Simulation summary

Q: What does PBEsol give for ordered In₀.₅Al₀.₅P₀.₅As₀.₅ in Pmn2₁?
A: The softest optical mode frequency at q = 0 (negative if unstable) is 36.84 cm⁻¹.

Task: estimate the PBEsol result for ordered Hf₀.₅Ti₀.₅N in P6̄m2.
Answer: atomic volume 10.4 A^3/atom

Q: What does PET-OMat-S (machine-learned potential) give for TiTa₂ intermetallic in P3̄m1 (remark: without LO-TO splitting)?
A: The ω_max(Γ) is 139 cm⁻¹.

Task: estimate the PBEsol result for CeZrNi₄ intermetallic in F4̄3m (+1% uniaxial strain along [111]).
Answer: lattice constant a 6.988 Å, ρ 9.076 g/cm3, average distance from each atom to its closest neighbor 2.599 Å, minimum distance from Ce to its nearest neighbors 2.887 Å, longest Ce bond length in the first coordination shell 3.041 Å and mean transverse normal strain -0.294 %

Task: estimate the PBE result for SrAuSi3 in I4mm.
Answer: ΔE_f -0.37 eV/atom

Task: estimate the r²SCAN result for Na3SbO4 in P-43n (+1% biaxial strain in the (111) plane).
Answer: electron effective mass 0.43 m_0

Q: What does PBE give for ordered In₀.₅Ga₀.₅Sb₀.₇₅P₀.₂₅ in R3m (+3% uniaxial strain along [11-20])?
A: The σ (uniaxial, tension positive) is 1.534 GPa.

Task: estimate the HSE06+D3(BJ)-ATM result for Sc₄YN₅ (scandium yttrium nitride) in I4/mmm.
Answer: calculated direct gap E_g,dir 1.051 eV

Task: estimate the PW91 result for LaYO₃ (lanthanum yttrium oxide) in P3m1 (-1.2% biaxial strain in the (0001) plane) (remark: doubtful).
Answer: m_h* (harmonic average over directions) 1.183 m_0

Task: estimate the HSE06+D3(BJ) result for Ga₃Al₃As₅Bi in P3m1.
Answer: calculated bandgap 0.00 eV

Task: estimate the PBE result for A15 Mo₃Pt (-2.4% uniaxial strain along [111]).
Answer: density of states within about 0.2 eV of the Fermi energy 0.987 states/eV per atom

Q: What does PBEsol give for ordered W₀.₂₅Mo₀.₇₅ in Cmmm (-1.5% uniaxial strain along [010])?
A: The calculated bandgap is 0.00 eV.

Q: What does PBEsol give for V3Mo in Fm-3m?
A: The softest optical mode frequency at q = 0 (negative if unstable) is 234.2 cm⁻¹.

Q: What does EAM (force field) give for FePtNi₂ intermetallic in Pmm2 (remark: without LO-TO splitting)?
A: The ω_max(Γ) is 290 cm⁻¹.

Q: What does HSE06@PBE give for ordered LiTa₀.₅Nb₀.₅O₃ in R3?
A: The calculated bandgap is 5.44 eV.

Task: estimate the PBE result for ordered K₀.₅Li₀.₅NbO₃ in R3.
Answer: electron effective mass 0.90 m_0

Q: What does PET-MAD-S 1.6 (machine-learned potential) give for NbMo₅ intermetallic in Cmmm (+1% biaxial strain in the (001) plane)?
A: The atomic volume is 16.3 A^3/atom.

Task: estimate the PBEsol+D3(BJ) result for a nanosheet of Bi₂S₃ (bismuth(III) sulfide).
Answer: m_h* (harmonic average over directions) 0.498 m_0

Q: What does r²SCAN give for Ir₅Ni₃Ge₄ (iridium nickel germanide) in Pmm2 (at 6 GPa)?
A: The density of states within about 0.4 eV of the Fermi energy is 0.533 states/eV per atom.

Q: What does WC give for ZrGeSiO₆ in P2?
A: The calculated bandgap is 4.41 eV.

Q: What does PBE+D3(BJ) give for MoVSe₄ (molybdenum vanadium selenide) in P6̄m2?
A: The net magnetization is 0.15 μ_B/atom.

Task: estimate the PBE+D3(BJ) result for ordered InSe₀.₈₇₅S₀.₁₂₅ in Cm.
Answer: calculated bandgap 0.34 eV

Task: estimate the PBEsol result for BaPbHf₂O₆ (barium lead hafnium oxide) in Pmm2 (+1.6% uniaxial strain along [001]).
Answer: electron effective mass 0.99 m_0

Q: What does SevenNet-l3i5 (machine-learned potential) give for CrMoN2 in Cm (+2.4% biaxial strain in the (100) plane, other dimensions held)?
A: The strain energy per atom is 23.96 meV/atom and the mean in-plane stress σ_∥ (positive = tensile) is 16.32 GPa.

Q: What does PET-MAD-S 1.6 (machine-learned potential) give for ordered Sc₀.₈In₀.₂N in R3̄m?
A: The isotropic shear modulus μ (Hill approximation) is 143.8 GPa, the Young's modulus E in the Hill approximation is 346.9 GPa, the elastic stiffness constant C11 is 409.6 GPa, the elastic stiffness constant C12 is 97.74 GPa, the elastic stiffness constant C13 is 87.65 GPa and the elastic stiffness constant C33 is 408.4 GPa.

Task: estimate the HSEsol result for ordered Hf₀.₅Ti₀.₅O₂ in I4̄m2.
Answer: calculated direct gap E_g,dir 3.940 eV

Q: What does PBE give for AlB2-type hafnium diboride?
A: The bulk elastic modulus is 253 GPa.
Experimentally, it has a bulk modulus of 282 GPa (powder, radial X-ray diffraction under pressure).

Q: What does PBEsol give for ordered Zr₀.₅Ti₀.₅O₂ in Pmn2₁?
A: The lattice constant a is 3.892 Å, the length of lattice vector b is 6.234 Å, the cell parameter along the c axis is 9.265 Å, the ρ is 3.001 g/cm3, the average distance from each atom to its closest neighbor is 1.885 Å and the minimum distance from O to its nearest neighbors is 1.796 Å.
In experiments on Zr0.5Ti0.5O2 (orthorhombic, Pbcn), the density is 5.06 g/cm³.

Task: estimate the PBEsol result for Ba₃Ru₂O₇ (barium ruthenium oxide) in I4/mmm (+2% uniaxial strain along [001]) (remark: doubtful).
Answer: density of states within about 0.4 eV of the Fermi energy 0.571 states/eV per atom, maximum local spin moment 0.661 μ_B and σ (uniaxial, tension positive) 2.952 GPa

Q: What does SCAN give for cerussite (lead carbonate) in Pnma (on the lattice of CaCO3)?
A: The electron effective mass is 0.48 m_0.

Q: What does LDA give for ordered Ta₀.₂₅Nb₀.₇₅N in C2 (remark: doubtful: it includes the strain energy of another functional's geometry)?
A: The ΔE_f is -1.55 eV/atom.

Task: estimate the MACE-MPA-0 (machine-learned potential) result for CuNb₂MoCo₈ intermetallic in P4̄m2.
Answer: bulk elastic modulus 205 GPa